orthorhombic Ti3V3MoW2Co3 (Imm2) / rev-vdW-DF2 / theoretical Eg: 0.00 eV
trigonal Ga2NP (P3m1), biaxially strained by +1.2% in the (10-10) plane / HSE06 / theoretical Eg: 0.00 eV
NbSiAs (P4/nmm) / HSE06 / theoretical Eg: 0.00 eV; vs experimental value: band gap 0 eV (a metal, no gap)
scheelite SrWO4 (I4_1/a), -0.75% axial strain in the [110] direction / optB86b-vdW / theoretical Eg: 4.50 eV
GaSiIO6 (P312) / PBEsol / theoretical Eg: 1.56 eV
tetragonal Al3BN2P2 (P-4m2), biaxially strained by +2.4% in the (001) plane / HSE06 / theoretical Eg: 1.44 eV
trigonal ordered PbSi0.25Ge0.75 (P3m1) / r2SCAN+D3(BJ) / theoretical Eg: 0.00 eV
monoclinic ordered W0.5Mo0.5Te1.25Se0.75 (Pm) / HSE06 / theoretical Eg: 1.25 eV
Hg2Be2SSe3 (P3m1) / evGW@r2SCAN / theoretical Eg: 0.87 eV
rhombohedral Mg5ZnS3Se3 (R3) / OFR2 / theoretical Eg: 2.79 eV
trigonal In3Ga2AlSb6 (P3m1) / HSE12s / theoretical Eg: 0.25 eV
rhombohedral ZnAl4P4S (R3m) / HSE06 / theoretical Eg: 2.32 eV